{"formula": "InBaGeH", "sg": "R-3m", "case": "(0001) facet", "xc": "r2SCAN+rVV10", "vacuum work function [eV]": 2.81}
{"formula": "NaCl-type PaAs", "case": "(100) facet", "xc": "PBE", "vacuum work function [eV]": 3.23}
{"formula": "BaRuP", "sg": "P4/nmm", "case": "(001) surface", "xc": "r2SCAN+rVV10", "vacuum work function [eV]": 2.88}
{"formula": "BaRh4Al2As2", "sg": "I4/mmm", "case": "(001) surface", "xc": "r2SCAN", "vacuum work function [eV]": 1.49}
{"formula": "Ti3Ge3Sb2S", "sg": "P4/nmm", "case": "(001) surface", "xc": "r2SCAN", "vacuum work function [eV]": 5.26}
{"formula": "Y2C electride", "case": "(10-14) facet", "expt.": "Y2C (R-3m): work function = 2.9 eV (polycrystal, photoelectron spectroscopy)", "xc": "r2SCAN+rVV10", "vacuum work function [eV]": 2.84}
{"formula": "HfPd", "sg": "Cmcm", "case": "(010) surface", "xc": "r2SCAN", "vacuum work function [eV]": 4.05}
{"formula": "Ac3Sn", "sg": "Pm-3m", "case": "(110) surface", "xc": "PBE", "vacuum work function [eV]": 2.56}
{"formula": "ScPd2Tl", "sg": "Fm-3m", "case": "(110) surface", "xc": "r2SCAN+rVV10", "vacuum work function [eV]": 4.15}
{"formula": "rock-salt YSe", "sg": "Fm-3m", "case": "(100) surface", "xc": "r2SCAN+rVV10", "vacuum work function [eV]": 2.76}
{"formula": "Al2Pt2RaLi", "sg": "P63/mmc", "case": "(0001) facet", "xc": "r2SCAN+rVV10", "vacuum work function [eV]": 1.90}
{"formula": "CuSrC", "sg": "C2/m", "case": "(20-3) facet", "xc": "r2SCAN", "vacuum work function [eV]": 3.03}
{"formula": "PtEr2", "sg": "Fm-3m", "case": "(110) facet", "xc": "r2SCAN", "vacuum work function [eV]": 2.85}
{"formula": "Ta2B", "sg": "I4/mcm", "case": "(211) facet", "xc": "r2SCAN", "vacuum work function [eV]": 4.49}
{"formula": "Cu3Pd", "sg": "Fm-3m", "case": "(110) facet", "xc": "PBE", "vacuum work function [eV]": 4.75}
{"formula": "ZrPSe", "sg": "I4/mmm", "case": "(001) surface", "xc": "r2SCAN+rVV10", "vacuum work function [eV]": 4.66}
{"formula": "MgScLa2", "sg": "Fm-3m", "case": "(331) facet", "xc": "PBE", "vacuum work function [eV]": 3.10}
{"formula": "SnLuBaS", "sg": "Cmcm", "case": "(010) facet", "xc": "r2SCAN", "vacuum work function [eV]": 1.07}
{"formula": "In2La", "sg": "Imma", "case": "(001) facet", "xc": "r2SCAN+rVV10", "vacuum work function [eV]": 2.87}
{"formula": "Be6Ni12Ba", "sg": "R-3m", "case": "(13-41) facet, NM calculation", "xc": "r2SCAN", "vacuum work function [eV]": 4.29}
{"formula": "CaF2-type NiSi2", "case": "(110) facet, NM calculation", "expt.": "NiSi2 (Fm-3m): work function = 5.03 eV", "xc": "r2SCAN+rVV10", "vacuum work function [eV]": 4.65}
{"formula": "RhAcSi", "sg": "P213", "case": "(201) facet", "xc": "r2SCAN", "vacuum work function [eV]": 3.42}
{"formula": "Ba2RhPt2", "sg": "Cmce", "case": "(010) surface", "xc": "r2SCAN", "vacuum work function [eV]": 2.15}
{"formula": "B2 InRh", "case": "(211) facet", "xc": "r2SCAN+rVV10", "vacuum work function [eV]": 4.45}
{"formula": "CuSe", "sg": "P4/nmm", "case": "(001) facet", "xc": "r2SCAN", "vacuum work function [eV]": 5.78}
{"formula": "LiAc4AsTe4", "sg": "R-3m", "case": "(0001) surface", "xc": "r2SCAN", "vacuum work function [eV]": 3.18}
{"formula": "RhNbSb", "sg": "Pnma", "case": "(100) facet", "xc": "r2SCAN+rVV10", "vacuum work function [eV]": 3.64}
{"formula": "C49-TiSi2", "case": "(010) facet", "expt.": "TiSi2 (Fddd): work function = 3.95 eV", "xc": "PBE", "vacuum work function [eV]": 4.18}
{"formula": "ScLa3Sb2", "sg": "P-4m2", "case": "(001) facet", "xc": "r2SCAN+rVV10", "vacuum work function [eV]": 2.42}
{"formula": "AlTh2", "sg": "I4/mcm", "case": "(101) facet", "xc": "PBE", "vacuum work function [eV]": 3.20}
{"formula": "tetragonal ReSi2", "case": "(110) facet", "expt.": "ReSi2 (phase not stated): work function = 4.02 eV", "xc": "PBE", "vacuum work function [eV]": 4.70}
{"formula": "Er5Pt4", "sg": "R-3m", "case": "(0001) surface", "xc": "r2SCAN", "vacuum work function [eV]": 2.58}